First-principles data

1. Cu2SnS3 (space group Imm2), +2% biaxial strain in the (001) plane: MACE-MPA-0 (machine-learned potential) strain energy Es 2.976 meV per atom, half-trace of the in-plane stress tensor (compression negative) 1.151 GPa
2. Sn3Ge3S2Se2Te2 (space group Cm, monoclinic): PBEsol lattice parameter a 21.21 Å, lattice parameter b 4.104 Å, unit-cell edge length c 7.320 Å, mass density 5.814 g/cm3, nearest-neighbor distance averaged over all atoms 2.705 Å, β (conventional cell) 109.5 °
3. GeTe (space group Cmcm, orthorhombic): rev-vdW-DF2 density of electronic states g(E) within roughly 0.2 eV on either side of the Fermi level 0.260 states/eV per atom, ⟨vF⟩ 4.796 10⁵ m/s
4. CaCuO2 (space group P4/mmm, tetragonal), uniaxial [110] strain of -1.5%: PET-MAD-S 1.6 (machine-learned potential) (remark: without LO-TO splitting) top zone-centre optical mode 619 cm^-1; vs experiment: CaCuO2 (infinite-layer, P4/mmm): highest zone-centre phonon = 573 cm⁻¹ (film, 300 K, infrared reflectivity)
5. Ga8As7N (space group P3m1): PET-OMat-S (machine-learned potential) atomic volume 21.9 Å^3/atom
6. TiPd2Zn (space group I4/mmm, tetragonal): HSE06 atomic volume 14.6 Å^3/atom
7. Ba2CaZn3O3S3 (space group R3, rhombohedral): r2SCAN+D3(BJ)-ATM ΔEf -2.06 eV atom⁻¹
8. Sc2B3C (space group Imm2): PET-OMAD-S (machine-learned potential) Hill-averaged shear modulus GH 203.7 GPa, polycrystalline Young's modulus (Hill) 456.3 GPa, ν (Hill average) 0.120, longitudinal sound velocity vl (polycrystalline) 10.84 km/s, shear sound speed (polycrystalline) 7.119 km/s, Debye characteristic temperature from elastic data 1106 K
9. Rb2AuCuS2 (space group C2/m): PET-OMAD-S (machine-learned potential) (remark: without LO-TO splitting) top zone-centre optical mode 398 cm^-1
10. CrSbF6 (space group R-3, rhombohedral): r2SCAN (remark: doubtful: it relaxed to a cell whose proportions differ from the given one's by over 8%; without LO-TO splitting) top zone-centre optical mode 565 cm^-1
11. Be3P2 (space group P63/mmc, hexagonal): AFQMC cohesion energy 3.691 eV atom⁻¹
12. Al8P7As (space group F-43m, cubic): GFN1-xTB (tight binding) empirically estimated Vickers hardness 5.534 GPa, longitudinal sound velocity vl (polycrystalline) 6.926 km/s, shear sound speed (polycrystalline) 3.863 km/s, Debye characteristic temperature from elastic data 460.9 K
13. SrCaPCl (space group P3m1): PET-OMAD-S+D3(BJ) (machine-learned potential) lowest ω_opt(Γ) (< 0 if imaginary) 106.0 cm^-1, orientation-averaged phonon thermal conductivity at 300 K 5.197 W/(m K), phonon thermal conductivity κph in the plane normal to c at 300 K 6.599 W/(m K), c-axis component of the lattice thermal conductivity tensor at 300 K 2.393 W/(m K), directionally averaged lattice thermal conductivity at 300 K without isotope scattering 5.245 W/(m K)
14. Au2In (space group Cmc21, orthorhombic): PBEsol density of electronic states g(E) within roughly 0.2 eV on either side of the Fermi level 0.255 states/eV per atom, Drude ħω_p (rms average over x, y and z) 6.734 eV, directionally averaged resistivity–mean free path product 12.77 10⁻¹⁶ Ω m²
15. Ta2NbV3Mn6 (space group Cmmm, orthorhombic), (010)-plane biaxial strain: +3%: PET-OMat-S (machine-learned potential) strain energy Es 23.19 meV per atom, half-trace of the in-plane stress tensor (compression negative) 8.950 GPa
16. Mg3Cd3SeTe5 (space group P3m1, trigonal): PBEsol+D3 reciprocal of the direction-averaged inverse hole effective mass 0.316 mₑ
17. Ti4Pt4Pb3Si (space group Pmm2): HSE06 theoretical Eg^dir 1.089 eV
18. Ba3Al4O9 (space group R-3m): MACE-MPA-0+D3(BJ) (machine-learned potential) atomic volume 11.9 Å^3/atom
19. LaScNi2Al2 (space group P-3m1, trigonal): PBEsol+DMFT largest lasting magnetic moment of any d shell in the paramagnetic regime 0.061 μ_B, largest instantaneous d-shell magnetic moment 1.012 μ_B, quasiparticle mass enhancement 1.097
20. ZnCdSe2 (space group Cmmm, orthorhombic): Stillinger-Weber (force field) atomic volume 27.5 Å^3/atom
21. Al4PAs2Sb (space group R3m, rhombohedral), P = 3 GPa: r2SCAN theoretical Eg^dir 1.208 eV
22. PSF3 (space group Pmn21, orthorhombic), P = 1 GPa: HSE06+D3 atomic volume 17.8 Å^3/atom
23. OsB2 (space group P63/mmc): mBEEF atomic volume 8.8 Å^3/atom; vs experiment: OsB2 (Pmmn): volume = 9.18 Å³/atom (diffraction)
24. Y2Ir2Cu (space group Immm), -3% uniaxial strain along [010]: PBEsol atomic volume 18.9 Å^3/atom
25. Be2CdZnTe4 (space group P3m1): PBEsol+U theoretical band gap 1.31 eV
26. TaHfMo2P4 (space group Pmm2, orthorhombic): PBEsol Debye characteristic temperature from elastic data 495.8 K
27. MgCdPbZnSe4 (space group I-4): vdW-DF2 atomic volume 31.7 Å^3/atom
28. Sc2Zn3Al (space group Cm, monoclinic): SG4 ΔEf -0.40 eV atom⁻¹
29. CaP4 (space group P21/c): PBEsol (remark: doubtful) ε∞ (isotropic average) 9.598, orientation-averaged phonon thermal conductivity at 300 K 3.613 W/(m K), directionally averaged lattice thermal conductivity at 300 K without isotope scattering 3.623 W/(m K), orientationally averaged refractive index in the long-wavelength limit 3.098
30. WMoN (space group Imma, orthorhombic): r2SCAN atomic volume 12.1 Å^3/atom
31. BaSrHfPtO6 (space group Cm, monoclinic): r2SCAN mean separation ⟨d⟩ between strontium and its 5 closest neighbors 2.754 Å, mean separation ⟨d⟩ between barium and its 5 closest neighbors 2.798 Å
32. YHfGe (space group P4/nmm, tetragonal): MS0 density of electronic states g(E) within roughly 0.2 eV on either side of the Fermi level 0.730 states/eV per atom